DFT results

Q: What does Boltzmann equation in the hybrid HSE06 give for the magnesium mercury sulfide Mg₃HgS₄ in Pmn2₁ (temperature: 300)?
A: The mean phonon thermal conductivity at room temperature from Boltzmann transport with the HSE06 hybrid functional is 4.70 W m⁻¹ K⁻¹, the lattice thermal conductivity along the least conductive direction at room temperature (BTE, HSE06) is 4.06 W m⁻¹ K⁻¹, the lattice thermal conductivity anisotropy ratio κ_max/κ_min at room temperature (BTE, HSE06) is 1.25, the mean ratio of phonon linewidth to phonon frequency at room temperature from the Boltzmann equation with HSE06 force constants is 1.68 % and the coherence (tunnelling) conductivity normalised to total κL at room temperature (HSE06 + BTE) is 4.43 %.

Q: What does the Boltzmann equation for a metal (r2SCAN, scaled by Ziman's formula, with PBEsol's spin-orbit correction) give for Sc3Hf2Sb3 in P63/mcm?
A: The ρph(77 K) from Ziman's formula (r2SCAN, with any SOC correction) is 4.95 μΩ cm.

Task: estimate the r2SCAN+U result for Ni3(PO4)2 in Cmce.
Answer: calculated smallest direct band-gap energy Eg,dir 3.84 eV
When Ni3(PO4)2 (P21/c) is measured, the band gap is 4.74 eV (powder, diffuse reflectance).

Task: estimate the r2SCANh result for the strontium zirconium oxide SrZr₅O₁₁ in P2₁/c.
Answer: formation energy per atom -3.63 eV atom⁻¹

Task: estimate the r2SCAN+rVV10 result for the tin sulfide SnS₂ in P4₂/nmc.
Answer: shear modulus 15 GPa and tensile modulus 38 GPa

Q: What does r2SCAN meta-GGA give for the (201̄) surface plane of Mn-Au-Al compound MnAu₃Al in P2₁/m?
A: The workfunction is 4.80 eV.

Q: What does r2SCAN+rVV10 give for the indium vanadium oxide InVO₄ in Cmcm?
A: The volume per atom is 13.3 Å3/atom.
As measured, InVO4 (Cmcm) has a volume of 13.53 Å³/atom (diffraction).

Task: estimate the r2SCAN meta-GGA result for the strontium cobalt fluoride SrCoF₅ in P2₁/c.
Answer: magnetic moment 0.00 μB/atom